Computed values

1. intermetallic FePtNi$_6$ (P4/mmm, No. 123), -4.5% biaxial strain parallel to (001), zero out-of-plane strain: PET-OMat-S (machine-learned potential) energy difference ΔE with respect to the unstrained lattice 67.33 meV/atom, avg. in-plane stress (+ = tension) -23.60 GPa
2. Li (Im-3m): DFT (PBE) mean atomic volume 20.3 Å^3/atom; vs expt.: volume 21.61 Å³/atom (293 K, diffraction)
3. KAs$_4$O$_6$I (P6/mmm, No. 191), (0001) in-plane biaxial strain of +0.5%: DFT (PBEsol) direction-averaged hole mass m$_h$ (harmonic mean) 0.843 mₑ, energy difference ΔE with respect to the unstrained lattice 0.468 meV/atom, avg. in-plane stress (+ = tension) 0.936 GPa
4. Ni$_2$Cs$_2$Cl$_3$I$_3$ (Cm, No. 8), alternating spin-up and spin-down (001) planes: DFT (PBE) max. atomic spin moment m$_s$ 1.340 Bohr magnetons, total energy relative to the FM-initialised calculation -4.79 meV per Ni atom